DFT results

Q: What does DFT-PBEsol give for AgCuPS4 [I-4] (remark: without LO-TO splitting)?
A: The highest zone-center phonon is 527 cm⁻¹.

Task: estimate the DFT-PBEsol result for CaGeO3 perovskite [Pnma] (+1% uniaxial strain along [001]).
Answer: energy relative to the unstrained cell 0.800 meV/atom and uniaxial stress, positive in tension 2.481 GPa

Task: estimate the DFT-r2SCAN result for Ge3C [P63mc, No. 186].
Answer: formation energy 0.6 eV per atom

Task: estimate the DFT (LDA) result for Sn2AuCu2 [P3m1, No. 156] (3 GPa).
Answer: calculated band gap 0.0 eV

Q: What does DFT (LDA) give for NaK2Sb [F-43m, No. 216]?
A: The formation energy is -0.5 eV per atom.

Task: estimate the r2SCAN+SOC result for galena (PbS) [Fm-3m, No. 225] (-0.5% uniaxial deformation along [110]).
Answer: energy relative to the unstrained cell 0.146 meV/atom and uniaxial stress, positive in tension -0.328 GPa

Measurements on Pt (Fm-3m) find a volume of 15.08 Å³/atom (diffraction).
Q: What does DFT-HSE06 give for Pt [Fm-3m]?
A: The volume is 15 Å³ per atom.

Q: What does vdW-DF-C09 give for InAgSeTe [R3m, No. 160]?
A: The formation energy is -0.2 eV per atom.

Q: What does rMS-RPBEl give for ordered GaP0.25Sb0.75 [R3m, No. 160]?
A: The density of states within about 0.2 eV of the Fermi level is 0.036 states/eV per atom.

Q: What does DFT-r2SCAN give for Mg2AsN3 [Cmc21, No. 36]?
A: The electron effective mass is 0.29 electron masses.

Q: What does SevenNet-l3i5 (machine-learned potential) give for LiSrAs [P-6m2]?
A: The elastic constant C44 is 17.56 GPa, the Poisson's ratio (Hill average) is 0.257, the longitudinal speed of sound in a polycrystal is 4.376 km/s, the transverse speed of sound in a polycrystal is 2.502 km/s and the elastic Debye temperature is 285.1 K.

Task: estimate the HSEsol result for MnCuAgSiTe4 [I-4, No. 82].
Answer: calculated band gap 1.2 eV

Q: What does DFT-r2SCAN give for ScGe2SbS5 [Cm, No. 8]?
A: The lowest optical phonon at the zone centre (negative if imaginary) is -106.9 cm⁻¹.

Q: What does r2SCAN+rVV10 give for ordered Ta2W0.5Mo0.5 [P4/mmm, No. 123]?
A: The volume is 17 Å³ per atom.

Task: estimate the DFT-r2SCAN result for Nb4W2Mo3 [P-3m1].
Answer: lattice constant a 4.544 Å, lattice constant c 8.374 Å, density 11.39 g/cm³ and mean distance to the nearest neighbour 2.737 Å

As measured, KO3 (I4/mcm) has a volume of 16.35 Å³/atom (diffraction).
Q: What does DFT (LDA) give for KO3 [P21, No. 4]?
A: The volume is 14 Å³ per atom.

Q: What does DFT-PBEsol give for Ga4Si [I4/m, No. 87]?
A: The density of states within about 0.2 eV of the Fermi level is 0.392 states/eV per atom, the Drude plasma energy (mean over directions) is 12.19 eV, the Drude plasma energy (in the basal plane) is 12.54 eV, the Drude plasma energy (along c) is 11.47 eV, the resistivity times mean free path, ρλ (mean over directions) is 5.344 10⁻¹⁶ Ω m² and the resistivity times mean free path, ρλ (in the basal plane) is 5.071 10⁻¹⁶ Ω m².

Task: estimate the DFT-PBEsol result for Ga2AgGe [P4/mmm, No. 123].
Answer: formation energy 0.1 eV per atom

Q: What does DFT-r2SCAN give for Cs2KInBr2Cl2 [P2/m] (remark: doubtful: the cell and its end members may not have kept one structure)?
A: The energy of mixing from Cs2KInBr4 and Cs2KInCl4 in the P2/m structure is 9.785 meV/atom.

Q: What does DFT-PBEsol give for MgCd2STe2 [I-4m2]?
A: The volume is 31 Å³ per atom.

Q: What does rVV10 give for VSc3O4Cl4 [Fmm2, No. 42]?
A: The largest spin moment on one atom is 1.584 μB.

Q: What does DFT (LDA) give for ScYLa2O6 [P1, No. 1] (remark: doubtful: it includes the strain energy of another functional's geometry)?
A: The energy of mixing from Y3ScO6 and La3ScO6 in the R-3 structure is 12.44 meV/atom.

Q: What does DFT-PBEsol give for Sc3CuAs2Te2 [P-4m2, No. 115]?
A: The volume is 28 Å³ per atom.

Task: estimate the PET-OMat-S (machine-learned potential) result for Ag2AsS3 [Imm2, No. 44] (remark: without LO-TO splitting).
Answer: highest zone-center phonon 347 cm⁻¹

Task: estimate the DFT-r2SCAN result for PtNb2 [P4/nmm, No. 129].
Answer: density of states within about 0.4 eV of the Fermi level 0.775 states/eV per atom

Task: estimate the DFT-PBEsol result for Sn3HgPb2Se6 [C2/m, No. 12].
Answer: formation energy -0.4 eV per atom

Q: What does MACE-MPA-0 (machine-learned potential) give for CuLuO2 [R-3m, No. 166] (+2% equibiaxial strain in (10-10), other strain components zero)?
A: The energy relative to the unstrained cell is 11.62 meV/atom and the mean in-plane stress, positive in tension is 6.074 GPa.

Task: estimate the B1WC result for Al2GaBP4 [Amm2, No. 38].
Answer: calculated band gap 1.7 eV

Task: estimate the DFT-PBEsol result for Cu2BaS2 [I41/amd, No. 141] (-3% equibiaxial strain in (001), other strain components zero).
Answer: lowest optical phonon at the zone centre (negative if imaginary) -30.58 cm⁻¹

Q: What does DFT-PBEsol give for ordered In0.2Al0.8P0.8As0.2 [R3m, No. 160]?
A: The formation energy is -0.5 eV per atom.

Q: What does DFT-r2SCAN give for stannite-type HgCu2GeTe4 (remark: without LO-TO splitting)?
A: The highest zone-center phonon is 222 cm⁻¹.

Task: estimate the DFT-r2SCAN result for NaBC [P63/mmc, No. 194] (-3% equibiaxial strain in (0001)).
Answer: lattice constant a 2.723 Å, lattice constant c 8.322 Å, density 2.847 g/cm³, mean distance to the nearest neighbour 1.917 Å, shortest distance from C to its first shell of neighbours 1.572 Å and longest distance from C to its first shell of neighbours 1.572 Å